Calculated properties

Q: What does DFT-HSE06 give for PbZrN2 [R-3m] (constrained to the CaZrN2 lattice)?
A: The elastic constant C33 is 439.5 GPa, the elastic constant C44 is 138.0 GPa, the Poisson's ratio (Hill average) is 0.285, the longitudinal speed of sound in a polycrystal is 6.442 km/s, the transverse speed of sound in a polycrystal is 3.535 km/s and the elastic Debye temperature is 496.7 K.

Q: What does DFT-r2SCAN give for Zr4C2NO [Imma]?
A: The density of states within about 0.4 eV of the Fermi level is 0.261 states/eV per atom and the energy relative to the Cmmm order is -20.28 meV/atom.

Q: What does DFT-r2SCAN give for Ga5Al2P4Sb3 [R3m] (+2.4% biaxial strain in (10-10), no Poisson relaxation)?
A: The energy relative to the unstrained cell is 13.27 meV/atom and the mean in-plane stress, positive in tension is 3.615 GPa.

Q: What does DFT-PBEsol give for In3PAs2 [I-4m2]?
A: The elastic constant C44 is 37.51 GPa, the Poisson's ratio (Hill average) is 0.294, the Vickers hardness (empirical estimate) is 4.247 GPa, the longitudinal speed of sound in a polycrystal is 4.253 km/s, the transverse speed of sound in a polycrystal is 2.297 km/s and the elastic Debye temperature is 253.6 K.

Task: estimate the MACE-MPA-0 (machine-learned potential) result for ordered Sn0.4Ge0.6S0.2Se0.8 [R3m] ((10-10) biaxial strain, ε = +1.2%).
Answer: energy relative to the unstrained cell 0.851 meV/atom and mean in-plane stress, positive in tension 0.463 GPa

Task: estimate the SevenNet-0 (machine-learned potential) result for SrTl2Se2O8 [R-3m].
Answer: volume 18.1 Å³/atom

Q: What does MACE-MPA-0 (machine-learned potential) give for Ti3Pt3Si2Ge [P-6]?
A: The elastic constant C44 is 95.55 GPa, the Poisson's ratio (Hill average) is 0.319, the longitudinal speed of sound in a polycrystal is 4.931 km/s, the transverse speed of sound in a polycrystal is 2.542 km/s and the elastic Debye temperature is 341.9 K.

Task: estimate the DFT-PBEsol result for Pt5Ni3 [P4/mmm] (FM spin arrangement).
Answer: net moment 0.47 μB/atom

Q: What does vdW-DF2 give for Ba3Lu2Se6 [I4/mmm]?
A: The calculated smallest direct gap is 1.337 eV.

Q: What does DFT (LDA) give for Cr3Fe [Pm-3n] (remark: doubtful)?
A: The density of states within about 0.2 eV of the Fermi level is 1.591 states/eV per atom, the shear modulus (Hill average) is 136.2 GPa, the Young's modulus (Hill average) is 356.5 GPa, the elastic constant C11 is 529.3 GPa, the elastic constant C12 is 202.1 GPa and the elastic constant C44 is 120.4 GPa.

Task: estimate the DFT-PBEsol result for ordered Li2Sn0.5Si0.5S3 [P1] (+4.5% [100] uniaxial strain).
Answer: calculated band gap 2.27 eV

As measured, BiTe (P-3m1) has a volume of 33.89 Å³/atom (diffraction).
Q: What does MS1 give for BiTe [P63/mmc]?
A: The volume is 32.3 Å³/atom.

Task: estimate the TM result for Ti2NbAl5 [I4/mmm].
Answer: volume 15.7 Å³/atom

Q: What does DFT (LDA) give for Ru2Ni3 [Immm]?
A: The density of states within about 0.2 eV of the Fermi level is 1.331 states/eV per atom.

Task: estimate the DFT-r2SCAN result for Co4CuSe8 [F-43m] (-1% biaxial strain in the (111) plane).
Answer: density of states within about 0.4 eV of the Fermi level 0.495 states/eV per atom, energy relative to the unstrained cell 0.867 meV/atom and mean in-plane stress, positive in tension -0.847 GPa

Task: estimate the SevenNet-l3i5 (machine-learned potential) result for BaNiPb2 [Cmcm].
Answer: lowest optical phonon at the zone centre (negative if imaginary) 23.45 cm⁻¹

Experimentally, FeTeCl7 (P1) has a = 6.539, b = 8.388, c = 9.966 Å (X-ray diffraction, on the paper's own axes).
Q: What does r2SCAN+D3(BJ) give for FeTeCl7 [P1] (under 8 GPa)?
A: The lattice constant a is 5.860 Å, the lattice constant b is 7.639 Å, the lattice constant c is 8.948 Å, the density is 3.699 g/cm³, the mean distance to the nearest neighbour is 2.221 Å and the shortest distance from Cl to its first shell of neighbours is 2.100 Å.

Task: estimate the DFT-r2SCAN result for MnSnCl6 [P312] (remark: not the ground state).
Answer: energy of formation -1.26 eV/atom

Task: estimate the DFT-r2SCAN result for V5WRu4 [P4/mmm].
Answer: elastic constant C33 412.7 GPa, elastic constant C44 107.3 GPa, Poisson's ratio (Hill average) 0.324, longitudinal speed of sound in a polycrystal 6.316 km/s, transverse speed of sound in a polycrystal 3.225 km/s and elastic Debye temperature 451.2 K

Task: estimate the v2-sregTM result for RbHf2Cl6 [P-31m].
Answer: density of states within about 0.2 eV of the Fermi level 0.914 states/eV per atom

Task: estimate the HSE06+D3(BJ) result for LaHI2 [R3m].
Answer: calculated band gap 3.91 eV

Q: What does rev-vdW-DF2 give for Hf2SnSSe5 [P3m1] ((0001) biaxial strain, ε = +2%)?
A: The hole mass (harmonic mean over directions) is 0.590 m_e, the energy relative to the unstrained cell is 7.971 meV/atom and the mean in-plane stress, positive in tension is 2.527 GPa.

Q: What does DFT-r2SCAN give for Sc2HfIn [P4/mmm]?
A: The elastic constant C13 is 68.80 GPa, the elastic constant C33 is 93.65 GPa, the elastic constant C44 is 82.92 GPa, the Poisson's ratio (Hill average) is 0.254, the longitudinal speed of sound in a polycrystal is 4.479 km/s and the transverse speed of sound in a polycrystal is 2.572 km/s.

Q: What does DFT-r2SCAN give for CsCa2BiO5 [Immm]?
A: The volume is 16.1 Å³/atom.